First-principles data

Sn4Cs2Se9 (C2, #5); r²SCAN; formation enthalpy -0.67 eV per atom
FeCl2 (I-42d, #122); r2SCAN+U; largest atomic magnetic moment 3.50 μ_B; saturation magnetic polarisation Js 0.00 T; ferromagnetic stabilization energy relative to the lowest competing magnetic order -26 meV per magnetic atom; vs measured: FeCl2 (hexagonal, R-3m): ordered moment = 4.4 μB (for Fe, neutron diffraction); FeCl2 (phase not stated): saturation magnetisation = 0.758 T (single crystal, along c, 1.3 K, field-induced saturation of a metamagnet)
Zn2P2S6 (C2/m, #12); HSE; calculated minimum vertical gap between the valence and conduction bands 3.56 eV
VCrCa2O6 (Ima2, #46); r2SCAN+U; density 4.16 g/cm3
PdTi6Sb2 (P-62m, #189), pair: Pd Sb; PET-MAD, in a cluster expansion on structures that the potential relaxed and DFT didn't; disordering temperature T_dis (MLIP-CE) 2338 K; antisite fraction at 1000 K from an MLIP-based cluster expansion 5.0 %; ordering energy from an MLIP-based cluster expansion 45 meV/atom
GaAgGeSe4 (I-4, #82); r2SCAN+rVV10; density 5.41 g/cm3; energy relative to competing phases -14 meV/atom; cohesive energy 3.45 eV per atom; vs measured: GaAgGeSe4 (tetragonal, I-42d): density = 5.389 g/cm³ (calculated from X-ray cell)
ZnNa2Si (Cmcm, #63); GGA-PBE; magnetic moment per atom 0.00 Bohr magnetons per atom
Pt2Ti (I4/mmm, #139); r²SCAN; magnetic moment per atom 0.00 Bohr magnetons per atom
Sr3P2 (P-3m1); GGA-PBE; formation enthalpy -1.06 eV per atom; vs measured: Sr3P2 (phase not stated): formation enthalpy = -152 kcal/mol (298 K)
B1 MgS; r2SCANh; calculated VBM–CBM gap 4.06 eV
TaTiBa2O6 (Fm-3m, #225); r²SCAN; mean atomic volume 13.3 Å³/atom
Bi3YSe3S3 (C2/m, #12); r2SCAN+rVV10; calculated VBM–CBM gap 1.23 eV
Ca2TeI2 (R-3m, #166); rev-vdW-DF2; magnetic moment per atom 0.00 Bohr magnetons per atom
CaV2O5 (Cmcm); r²SCAN; largest atomic magnetic moment 0.70 μ_B; saturation magnetic polarisation Js 0.00 T; ferromagnetic stabilization energy relative to the lowest competing magnetic order -8.5 meV per magnetic atom
CrCo2LiO4 (P-1, #2); r2SCAN+U; largest atomic magnetic moment 2.60 μ_B; saturation magnetic polarisation Js 1.43 T; ferromagnetic stabilization energy relative to the lowest competing magnetic order 7.8 meV per magnetic atom
La2Co2O3Se2 (I4/mmm); r²SCAN; formation enthalpy -2.18 eV per atom
Pd3Gd3Sb2As (P3m1, #156); r²SCAN; mean atomic volume 23.4 Å³/atom
Co2Zn (Fd-3m); GGA-PBE; calculated VBM–CBM gap 0.00 eV
TcRbF8 (I4mm, #107); r²SCAN; calculated VBM–CBM gap 1.10 eV
GeIBr2 (C2/m, #12); rev-vdW-DF2; density 3.93 g/cm3; energy relative to competing phases 52 meV/atom
Bi2Au2AgRb3 (C2/m, #12); r2SCAN+rVV10; formation enthalpy -0.38 eV per atom
Y2Li3As2P (R3m, #160); r2SCAN+rVV10; mean atomic volume 18.6 Å³/atom
Cu5Sn2S7 (C2); r²SCAN; mean atomic volume 19.5 Å³/atom; vs measured: volume = 19.59 Å³/atom (293 K, diffraction)
CrSbO4 (I4_1md, #109), element: Cr; PBEsol+U+V; mean linear-response U 6.70 eV; linear-response inter-site V averaged over the ligands 1.20 eV; d character of the VBM (PBEsol+U+V) 14 %
Bi2LaO4I (P4/mmm, #123); r2SCAN+rVV10; formation enthalpy -2.11 eV per atom
SnNbCo2 (Fm-3m, #225), double counting: fixed, kelvin: 600; PBEsol+DMFT at 600 K with a fixed double counting; magnetic-ion share of the DMFT DOS at the gap edge where that share is smaller (0 if gapless or if a wide band sets the gap) 0.0 %
YSF (P63/mmc); GGA-PBE; mean atomic volume 20.1 Å³/atom; vs measured: volume = 19.88 Å³/atom (diffraction)
CuAsSe (Cmc2_1, #36); r2SCAN+rVV10; formation enthalpy -0.09 eV per atom
Cr2Na3O4F (R3m, #160); GGA-PBE; mean atomic volume 10.8 Å³/atom
Zn2SiS4 (Pmc2_1, #26); r2SCANh; mean atomic volume 20.7 Å³/atom
TcEuH8 (P4/nnc, #126); r²SCAN; density 4.96 g/cm3; energy relative to competing phases 78 meV/atom; cohesive energy 2.90 eV per atom; density of states at the Fermi energy 0.34 per eV per atom
SnTl2F6 (Fm-3m, #225); r2SCAN+rVV10; magnetic moment per atom 0.00 Bohr magnetons per atom